{"formula": "GaAlNAs", "sg": "Pmm2", "case": "keeping the GaAlNSb lattice", "xc": "revTPSS", "computed band gap [eV]": 0.00}
{"formula": "VWS₂Se₂", "case": "free-standing 2D crystal", "xc": "MS2", "remark": "doubtful: it includes the strain energy of another functional's geometry", "formation energy [eV/atom]": -0.73}
{"formula": "Al2PSb", "sg": "P3m1", "xc": "DFT (PBE)", "computed band gap [eV]": 0.20}
{"formula": "Pb₂MgSn₂Te₅", "sg": "P4mm", "xc": "PET-MAD-S 1.6 (machine-learned potential)", "remark": "without LO-TO splitting", "highest zone-center phonon frequency [cm-1]": 203}
{"formula": "InGaAlAs₃", "sg": "Cm", "xc": "GFN1-xTB (tight binding)", "remark": "without LO-TO splitting", "highest zone-center phonon frequency [cm-1]": 358}
{"formula": "Al₆P₂As₃Sb", "sg": "Cm", "case": "-0.8% axial strain in the [001] direction", "xc": "hybrid DFT (HSE06)", "computed band gap [eV]": 2.04}
{"formula": "TiZn₂", "sg": "Fd3̄m", "case": "Fd-3m input geometry", "xc": "PET-OMat-S (machine-learned potential)", "volume [Å³/atom]": 15.2, "observed": "TiZn2 (P63/mmc): volume 15.19 Å³/atom (diffraction)"}
{"formula": "PbFCl-type zirconium oxysulfide", "case": "-2% axial strain in the [110] direction", "xc": "PBE0", "computed band gap [eV]": 2.17}
{"formula": "HfTi2VSi4", "sg": "Pmm2", "xc": "DFT (r2SCAN)", "volume [Å³/atom]": 15.2}
{"formula": "Sr₂HfTiO₆", "sg": "I4/m", "case": "+3% equibiaxial strain in (001)", "xc": "DFT (PBEsol)", "volume [Å³/atom]": 13.2}
{"formula": "Ta2O5", "sg": "Pmmn", "xc": "DFT (r2SCAN)", "mean electron effective mass [m_e]": 0.48}
{"formula": "PtNi₃GeSi₃", "sg": "Pm", "xc": "SCAN", "computed band gap [eV]": 0.00}
{"formula": "Cd₂PI", "sg": "P3m1", "case": "+2% axial strain in the [112̄0] direction", "xc": "DFT (LDA)", "energy relative to the unstrained cell [meV/atom]": 1.729, "uniaxial stress, positive in tension [GPa]": 0.948}
{"formula": "NbMoS₄", "sg": "P6̄m2", "case": "-1% axial strain in the [112̄0] direction", "xc": "PBE+D3(BJ)", "lattice constant a [Å]": 3.222, "lattice constant c [Å]": 11.96, "density [g/cm³]": 4.929, "mean distance to the nearest neighbour [Å]": 2.427, "shortest distance from Mo to its first shell of neighbours [Å]": 2.408, "longest distance from Mo to its first shell of neighbours [Å]": 2.417}
{"formula": "InGaAl₆N₈", "sg": "Pm", "case": "-1.2% axial strain in the [010] direction", "xc": "DFT (PBEsol)", "lattice constant a [Å]": 5.519, "lattice constant b [Å]": 3.127, "lattice constant c [Å]": 10.27, "density [g/cm³]": 4.294, "mean distance to the nearest neighbour [Å]": 1.902, "shortest distance from N to its first shell of neighbours [Å]": 1.835}
{"formula": "ScSbSe₂Te₂", "case": "free-standing 2D crystal", "xc": "DFT (PBE)", "work function [eV]": 5.53}
{"formula": "Ce₃ZrO₈", "sg": "C2/c", "case": "+3.6% equibiaxial strain in (010)", "xc": "r²SCAN0", "computed smallest direct gap [eV]": 4.384}
{"formula": "platinum manganese", "sg": "Pm3̄m", "xc": "DFT (PBEsol)", "remark": "not the ground state; without LO-TO splitting", "highest zone-center phonon frequency [cm-1]": 205}
{"formula": "phosphorus triiodide", "sg": "R3̄", "xc": "r²SCAN+D3(BJ)", "remark": "doubtful", "volume [Å³/atom]": 39.6}
{"formula": "WV₂", "sg": "Fd3̄m", "xc": "PET-OMAD-S (machine-learned potential)", "longitudinal speed of sound in a polycrystal [km/s]": 5.443, "transverse speed of sound in a polycrystal [km/s]": 2.690, "elastic Debye temperature [K]": 375.3}
{"formula": "Pt3Fe", "sg": "P4/mmm", "xc": "DFT (PBE)", "density of states within about 0.4 eV of the Fermi level [states/eV per atom]": 0.979, "largest spin moment on one atom [μB]": 3.291, "observed": "Pt3Fe (Cu3Au type, Pm-3m): ordered moment 3.3 μB (for Fe, atomically ordered, neutron diffraction)"}
{"formula": "GeSi₃O₈", "sg": "C2", "case": "+0.8% equibiaxial strain in (001)", "xc": "HSE06@PBE", "computed band gap [eV]": 6.71}
{"formula": "GaAl₂P₃", "sg": "Imm2", "xc": "PET-OMat-S+D3(BJ) (machine-learned potential)", "volume [Å³/atom]": 20.2}
{"formula": "WMoAgAl5", "sg": "P4/mmm", "case": "+2.4% biaxial strain in the (100) plane", "xc": "DFT (r2SCAN)", "volume [Å³/atom]": 15.7}
{"formula": "Al₅InN₆", "sg": "P31m", "case": "+3% equibiaxial strain in (0001)", "xc": "PBEsol+D3(BJ)", "energy relative to the unstrained cell [meV/atom]": 23.81, "mean in-plane stress, positive in tension [GPa]": 11.12}
{"formula": "cesium peroxide", "sg": "P6̄2m", "xc": "DFT (PBEsol)", "computed band gap [eV]": 1.88}
{"formula": "Ta₃SnSe₆", "sg": "P6₃/mcm", "xc": "DFT (PBEsol)", "computed band gap [eV]": 0.00}
{"formula": "GaAlP₂", "sg": "R3m", "xc": "SCAN", "formation energy [eV/atom]": -0.60}
{"formula": "Cd₄S₃Te", "sg": "P3m1", "xc": "Stillinger-Weber (force field)", "shear modulus (Hill average) [GPa]": 32.95, "Young's modulus (Hill average) [GPa]": 82.71, "elastic constant C11 [GPa]": 101.0, "elastic constant C12 [GPa]": 35.17, "elastic constant C13 [GPa]": 31.63, "elastic constant C33 [GPa]": 107.5}
{"formula": "molybdenum dioxide", "case": "free-standing 2D crystal, in-plane strain: +2%, biaxial", "xc": "SevenNet-0 (machine-learned potential)", "energy relative to the unstrained cell [meV/atom]": 4.695, "mean in-plane stress, positive in tension [N/m]": 1.253}
{"formula": "scandium tantalate", "sg": "Cmmm", "xc": "WC", "formation energy [eV/atom]": -3.21}
{"formula": "WNbIr2O8", "sg": "Pmmm", "xc": "DFT (PBEsol)", "remark": "doubtful: it includes the strain energy of another functional's geometry", "formation energy [eV/atom]": -1.60}